Simulation summary

| formula | symmetry | system | method | theoretical smallest direct gap [eV] | measured |
|---|---|---|---|---|---|
| AgLiS | Cmcm | -2% biaxial strain in the (010) plane | HSE06@PBE | 2.338 | - |
| ordered W0.5Mo0.5Se2 | No. 164 | +1.5% isotropic strain within the (0001) plane | GFN1-xTB (tight binding) | 1.092 | unstrained W0.5Mo0.5Se2 (alloy, P63/mmc): smallest direct gap 1.56 eV (optical absorption at room temperature) |
| InAu7O4 | No. 12 | - | PW91 | 0.557 | - |
| Sn3GeSi2N8 | No. 6 | +1.5% isotropic strain within the (001) plane | PBE0@PBE | 3.198 | - |
| K5SnAs3 | No. 14 | - | HSE06@PBE | 1.258 | - |
| InNbO4 (indium niobate) | No. 115 | pressure: 6 GPa | GW (G0W0 from PBE) | 3.469 | - |
| ordered Zr0.5Ti0.5I4 | No. 5 | -1% isotropic strain within the (100) plane | DFT-HSE06 | 2.020 | - |
| ZnSe (zinc selenide) | - | +3.6% isotropic strain within the (001) plane | DFT-r2SCAN | 1.607 | unstrained ZnSe (F-43m): band gap 2.58 eV (298 K, direct) |
| Ruddlesden-Popper Sr2HfO4 | No. 139 | ε_biax = +1.6% in the (100) plane, all other strains zero | HSE06@PBE | 5.375 | - |
| β-PtO2 | Pnnm | +2.4% biaxial strain in the (001) plane | GW (G0W0 from PBEsol) | 1.319 | - |
| NaBiO2 | No. 15 | - | mBJ | 2.006 | - |
| Na2TaNbO6 | No. 123 | - | DFT-PBE | 2.013 | - |
| HgBe2SeTe2 | No. 119 | - | DFT-PBE | 0.671 | - |
| hafnon (hafnium silicate) | - | - | PBE+D3(BJ)-ATM | 5.725 | - |
| GaB3P4 | No. 215 | - | DFT (LDA) | 0.355 | - |
| ordered In0.75Al0.25N | No. 156 | - | DFT-PBE | 0.174 | - |
| ordered Mg0.5Zn0.5O | No. 115 | -1% isotropic strain within the (001) plane | PBEsol0 | 4.415 | Mg0.5Zn0.5O (alloy, P63mc): band gap 4.5 eV (film) |
| Mg2SnGeO6 | R3 | - | PBE+D3(BJ) | 2.815 | - |
| AlSb (aluminum antimonide) | - | -1.2% isotropic strain within the (001) plane | GW (G0W0 from PBE) | 2.084 | unstrained AlSb (F-43m): smallest direct gap 2.22 eV (300 K) |
| InSbSeTe2 | - | sheet, on the lattice of BiSbSeTe2 | LDA (VWN) | 0.606 | - |
| Ba2SrZr2SnO9 | No. 156 | - | HSE06@PBE | 6.005 | - |
| hexagonal cadmium sulphide | - | -1% [11-20] uniaxial strain | PW91 | 1.165 | unstrained CdS (P63mc): band gap 2.42 eV (bulk) |
| Ga3AlP2As2 | Cm | - | WC | 1.025 | - |
| Na3BN2 | No. 14 | -1.6% isotropic strain within the (100) plane | HSE06@PBE | 3.108 | - |